Calculated properties

Compound & Symmetry & Case & Method & Remark & Work function [eV] & lab value \\
\hline
NbSe2 & P63/mmc, no. 194 & 2D slab, 3-layer & RPBE & - & 5.5 & NbSe2 (P63/mmc): work function = 5.9 eV \\
Ag(110) surface & Fm-3m, no. 225 & thickness t = 10.0 Å & GGA-PBE & - & 4.2 & work function = 4.1 eV (single crystal, (110) face, recommended from several methods) \\
CoCu2 & - & (001)-oriented film, thickness ≈ 11 Å, Ni substituted for the outermost Cu & BLYP & - & 4.4 & - \\
ordered NiGe0.5Si0.5(010) surface & Pmc21, no. 26 & thickness t = 16.9 Å & GGA-PBE & - & 4.4 & - \\
Bi2OS2 & - & P_S center (1-fold site) in a sheet, 12.5% P-doped & LAK & doubtful & 5.5 & - \\
TiS2 & - & Ti-site vanadium in a sheet, site fraction 1/12 & DFT-LDA & - & 5.9 & - \\
Mg2LaNi(001) surface & Cmcm, no. 63 & thickness t = 8.2 Å & GGA-PBEsol & - & 3.3 & - \\
CSi3(11-20) surface & R3m, no. 160 & thickness t = 8.2 Å & GGA-PBEsol & - & 4.7 & - \\
α-AgF2 & - & 2D slab, thickness 1 layer & r²SCAN+D3(BJ) & - & 7.3 & - \\
WTe2 & Pmn21 & sheet, 3 layers & GGA-PBEsol & - & 4.3 & WTe2 (Pmn21): work function = 4.9 eV ((001) face, laser ARPES) \\
CuAuSn(001) surface & I4/mmm, no. 139 & thickness t = 19.4 Å & GGA-PBE & - & 4.5 & - \\
AcH2(111) surface & Fm-3m, no. 225 & thickness t = 6.7 Å & r²SCAN & - & 2.0 & - \\
TiWSi4 & F222 & (110) surface, 8.0 Å film & optB86b-vdW & - & 4.5 & - \\
InSb & - & (110) film, about 9 Å thick, with N for the outermost Sb & PBEsol+D3(BJ) & - & 4.4 & - \\
Li3Ga2(0001) surface & R-3m, no. 166 & thickness t = 9.2 Å & GGA-PBEsol & - & 4.2 & - \\
HfC & - & (110) film, about 14 Å thick, with Ta for the outermost Hf & GGA-PBE & - & 4.4 & - \\